DFT results

ScAl3N4 in Pm, Si substituting for N (site 2 of 4), 6.25% Si by DFT-PBE => calculated maximum gap around the Fermi energy 1.638 eV, calculated HOMO-LUMO gap 0.192 eV
Al$_{6}$P$_{5}$As in P3m1, trigonal by DFT (LDA) => calculated maximum gap around the Fermi energy 1.169 eV, calculated HOMO-LUMO gap 1.169 eV
copper tantalum selenide Cu$_{3}$TaSe$_{4}$ in P$\bar{4}$3m, cubic by DFT-HSE06 => calculated maximum gap around the Fermi energy 2.429 eV, calculated HOMO-LUMO gap 2.429 eV; vs measured: band gap = 2.36 eV (powder, optical measurement)
CdMgTe2 in P3m1, In substituting for Cd, 25% In by DFT-PBE => calculated maximum gap around the Fermi energy 0.725 eV, calculated HOMO-LUMO gap 0.000 eV
In3GaTeSe3 in P3m1, S substituting for Se (site 3 of 3), 1 in 12 by HSE06@PBE => calculated maximum gap around the Fermi energy 0.891 eV, calculated HOMO-LUMO gap 0.891 eV
GaBS2 in P-6m2 by DFT (LDA) => calculated maximum gap around the Fermi energy 1.341 eV, calculated HOMO-LUMO gap 1.341 eV
SnSi$_{6}$Ge$_{7}$ in R3, rhombohedral, substitutional bismuth on the germanium site (site 3 of 3), 1 in every 21 substituted by DFT-PBEsol (remark: doubtful: the k-points may have missed a band edge, or a crossing of bands) => calculated maximum gap around the Fermi energy 0.404 eV
scandium aluminum antimonide ScAlSb$_{2}$ in R3m, rhombohedral, neutral aluminum-on-antimony antisite (next to 3 Al and 1 Sc), 28-atom simulation cell by HSEsol => calculated maximum gap around the Fermi energy 0.967 eV, calculated HOMO-LUMO gap 0.967 eV
rock-salt MgS in Fm$\bar{3}$m, cubic, neutral sulfur self-interstitial, 32-atom simulation cell by HSE03 => calculated maximum gap around the Fermi energy 3.266 eV, calculated HOMO-LUMO gap 3.266 eV
ordered In$_{0.75}$Ga$_{0.25}$N in P3m1, trigonal by LAK => calculated maximum gap around the Fermi energy 0.648 eV, calculated HOMO-LUMO gap 0.648 eV
ordered Hg$_{0.5}$Zn$_{0.5}$S in R3m, rhombohedral, substitutional antimony on the zinc site, 1 in every 7 substituted by DFT-PBEsol => calculated maximum gap around the Fermi energy 0.675 eV, calculated HOMO-LUMO gap 0.000 eV
α-LiSiNO, neutral nitrogen vacancy, 32-atom simulation cell by PBE0@PBE (remark: doubtful) => calculated maximum gap around the Fermi energy 2.344 eV
orthorhombic HgO, substitutional nitrogen on the oxygen site, 1 in every 16 substituted by DFT (LDA) (remark: doubtful) => calculated maximum gap around the Fermi energy 0.547 eV; vs measured: undoped HgO (Pnma): band gap = 2.2 eV
ordered Sr$_{0.5}$Ca$_{0.5}$S$_{0.5}$Te$_{0.5}$ in R3m, rhombohedral, neutral sulfur vacancy, 28-atom simulation cell by PBE0@PBE (remark: doubtful) => calculated maximum gap around the Fermi energy 1.414 eV
Y$_{2}$Ni$_{2}$SiTe in R3m, rhombohedral, substitutional lanthanum on the yttrium site (site 1 of 2), 1 in every 8 substituted by revTPSS => calculated maximum gap around the Fermi energy 0.329 eV, calculated HOMO-LUMO gap 0.329 eV
lead selenide PbSe in Cmcm, orthorhombic, substitutional bismuth on the selenium site, 1 in every 12 substituted by r²SCAN+rVV10 => calculated maximum gap around the Fermi energy 0.588 eV, calculated HOMO-LUMO gap 0.000 eV; vs measured: undoped PbSe (Fm-3m): band gap = 0.28 eV (direct)
TiSiO$_{4}$ in Cmmm, orthorhombic by DFT (LDA) => calculated maximum gap around the Fermi energy 1.038 eV, calculated HOMO-LUMO gap 1.038 eV
ordered MoSe$_{1.5}$Te$_{0.5}$ in P3m1, trigonal, neutral tellurium-on-selenium antisite (site 3 of 3), 24-atom simulation cell by PBE0 => calculated maximum gap around the Fermi energy 1.633 eV, calculated HOMO-LUMO gap 1.633 eV; vs measured: MoSe1.5Te0.5 (alloy, P63/mmc): optical gap = 1.42 eV (1 layer, photoluminescence peak)
aluminum indium oxide AlInO$_{3}$ in R3c, rhombohedral, neutral oxygen vacancy, 40-atom simulation cell by DFT-HSE06 => calculated maximum gap around the Fermi energy 2.744 eV, calculated HOMO-LUMO gap 2.744 eV
NaPSe$_{2}$ in C2/m, monoclinic, neutral phosphorus-on-selenium antisite (4-fold site), 32-atom simulation cell by HSE06@PBE => calculated maximum gap around the Fermi energy 0.759 eV, calculated HOMO-LUMO gap 0.759 eV, total spin moment m$_{s}$ of the cell 1 Bohr magnetons, largest single-site spin moment (m$_{max}$) 0.123 Bohr magnetons
cadmium hafnium oxide CdHfO$_{3}$ in R3c, rhombohedral, neutral oxygen vacancy, 70-atom simulation cell by DFT-PBE => calculated maximum gap around the Fermi energy 1.504 eV, calculated HOMO-LUMO gap 1.504 eV
rock-salt PbTe in Fm$\bar{3}$m, cubic, neutral lead vacancy, 32-atom simulation cell by r²SCAN+rVV10 (remark: doubtful: the moment doesn't fit the electron count, so bands are partly filled on this k-mesh) => calculated maximum gap around the Fermi energy 0.914 eV, calculated HOMO-LUMO gap 0.000 eV; vs measured: undoped PbTe (Fm-3m): band gap = 0.29 eV (bulk)
In$_{6}$Se$_{5}$S in P1, triclinic, neutral lithium in an interstitial position, 36-atom simulation cell by r²SCAN+D3(BJ) => calculated maximum gap around the Fermi energy 0.887 eV, calculated HOMO-LUMO gap 0.000 eV
ordered Zr$_{0.5}$Hf$_{0.5}$O$_{2}$ in P$\bar{4}$m2, tetragonal, neutral zirconium vacancy, biaxial ε$_{∥}$ = +1% on (001), 24 atoms/cell by DFT-PBEsol => calculated maximum gap around the Fermi energy 3.269 eV, calculated HOMO-LUMO gap 0.110 eV